First-principles data

[BLYP] Be2SiO4 (beryllium orthosilicate) (R-3, #148): bulk elastic modulus = 171 GPa [expt.: bulk modulus 201 GPa (phenakite, single crystal, isothermal, single-crystal XRD compression)]
[evGW0] TlBiTe2 (thallium bismuth ditelluride) (R-3m, #166), geometry optimized at the r²SCAN+rVV10 level: calculated direct band gap = 0.80 eV
[PBE+D3] zircon-type ZrSiO4: G (polycrystalline average) = 100 GPa, Young's modulus (isotropic average) = 260 GPa, isotropic Poisson's ratio = 0.298, elastic stiffness constant C11 = 396 GPa, elastic stiffness constant C12 = 63.3 GPa, elastic stiffness constant C13 = 146 GPa [expt.: shear modulus 109 GPa (zircon, single crystal, 298 K, isotropic average, nonmetamict), Young's modulus 230 GPa (zircon, 298 K, approximate), Poisson's ratio 0.25 (zircon, 298 K), C11 426.8 GPa (single crystal, 295 K, adiabatic), C12 75.3 GPa (zircon, 293 K, resonant ultrasound spectroscopy), C13 149.5 GPa (zircon, single crystal, set iii of three)]
[optB86b-vdW] cubic Laves phase yttrium dialuminide: elastic stiffness constant C33 = 178 GPa, elastic stiffness constant C44 = 58.2 GPa, elastic stiffness constant C66 = 58.2 GPa
[RPBE] RbC8 (rubidium graphite) (Fddd, #70): cell volume per atom = 14.3 Å³/atom
[r2SCAN+D4] TiS3 (titanium trisulphide) (P21/m, #11) (remark: without LO-TO splitting): maximum zone-center phonon frequency (no LO-TO splitting) = 573 cm⁻¹ [expt.: highest zone-centre phonon 556 cm⁻¹ (monoclinic, 300 K, Raman spectroscopy)]
[r2SCAN0] Mo (molybdenum): elastic stiffness constant C33 = 562 GPa
[PBEsol, harmonic, on the crystal relaxed again in that] ZnO (zinc(II) oxide) (remark: without LO-TO splitting): maximum zone-center phonon frequency (no LO-TO splitting) = 531 cm⁻¹ [expt.: highest zone-centre phonon 551.7 cm⁻¹ (single crystal, 10 K, inelastic neutron scattering)]
[r2SCAN+rVV10] B2 ScRu (Pm-3m, #221): a-axis lattice constant = 3.183 angstrom [expt.: a = 3.203 Å (CsCl type)]
[DFT (PBE)] cubic lanthanum(III) oxide: a-axis lattice constant = 11.404 angstrom [expt.: a = 11.4 Å (C-rare earth (bixbyite), not the stable form)]
[vdW-DF-cx] delafossite copper(I) gallium oxide (R-3m, #166): cell volume per atom = 11.0 Å³/atom [expt.: volume 11.32 Å³/atom (diffraction)]
[MS2] Rh (metallic rhodium): compressional wave velocity v_p = 6.48 km/s, shear sound velocity = 3.72 km/s, T_D = 514 K [expt.: longitudinal speed of sound 6190 m/s, or 6.19 km/s, transverse speed of sound 3470 m/s, Debye temperature 480 K (compiled low-temperature limit)]
[HSE06 hybrid DFT] rhombohedral perovskite lanthanum aluminum oxide: G (polycrystalline average) = 107 GPa, Young's modulus (isotropic average) = 272 GPa, isotropic Poisson's ratio = 0.274, elastic stiffness constant C11 = 350 GPa, elastic stiffness constant C12 = 143 GPa, elastic stiffness constant C13 = 104 GPa [expt.: C11 337 GPa (Brillouin scattering and ultrasound), C12 151 GPa (Brillouin scattering and ultrasound), C13 93 GPa (Brillouin scattering and ultrasound)]
[rVV10] Tl2O (R-3m): a-axis lattice constant = 3.618 angstrom, unit cell dimension c = 38.122 angstrom [expt.: a = 3.516, c = 37.67 Å (trigonal)]
[revTPSS] PrRu4P12 (Im-3, #204): elastic stiffness constant C33 = 310 GPa, elastic stiffness constant C44 = 103 GPa, elastic stiffness constant C66 = 103 GPa
[DFT (PBEsol)] SmPd2Al3 (P6/mmm, #191): cell volume per atom = 17.5 Å³/atom [expt.: volume 17.76 Å³/atom (diffraction)]
[B3LYP] K2O2 (dipotassium peroxide) (Cmce, #64): cell volume per atom = 19.6 Å³/atom [expt.: volume 19.10 Å³/atom (diffraction)]
[RPBE] cubic Laves phase CePt2: magnetization M = 0.29 μB per atom
[optB86b-vdW] LaB4 (lanthanum tetraboride) (P4/mbm, #127): cell volume per atom = 11.1 Å³/atom [expt.: volume 11.21 Å³/atom (diffraction)]
[SCAN] PbTaSe2 (P-6m2, #187): a-axis lattice constant = 3.450 angstrom, unit cell dimension c = 9.396 angstrom [expt.: a = 3.44, c = 9.35 Å (diffraction)]
[HISS] GdB6 (gadolinium hexaboride) (Pm-3m, #221), structure relaxed at the r²SCAN level: calculated band gap = 0.00 eV
[r2SCAN+D3] AlSb (aluminium antimonide): cell volume per atom = 29.1 Å³/atom [expt.: volume 28.86 Å³/atom (diffraction)]
[SCAN] CeRhAs (Pnma): formation energy per atom = -1.26 eV/atom
[SCAN] NaMnF3 (Pnma): m_spin(Mn) = 4.21 Bohr magnetons
[r2SCAN+D4] Ni3(BO3)2 (trinickel diborate) (Pnnm, #58): formation energy per atom = -1.84 eV/atom
[revTPSS] defect chalcopyrite HgGa2Se4 (I-4): formation energy per atom = -0.50 eV/atom
[B3LYP] K2Mn(SO4)2·2H2O (P-1, #2): calculated band gap = 5.93 eV
[BEEF-vdW] C15 HfCo2 (Fd-3m, #227): magnetization M = 0.51 μB per atom
[vdW-DF3-opt2] FeB-type YPt: a-axis lattice constant = 6.993 angstrom, cell length b = 4.495 angstrom, unit cell dimension c = 5.544 angstrom
[r2SCANh] gamma-cuprous bromide, structure relaxed at the r²SCAN level: calculated direct band gap = 1.80 eV [expt.: band gap 2.94 eV (cubic, 293 K)]
[SCAN] trigonal caesium antimony chloride (P321, #150): a-axis lattice constant = 7.596 angstrom, unit cell dimension c = 9.309 angstrom [expt.: a = 7.633, c = 9.345 Å (diffraction)]
[G0W0@HSE06] perovskite lanthanum rhodium oxide, structure relaxed at the r²SCAN level: calculated band gap = 2.46 eV [expt.: band gap 1.35 eV]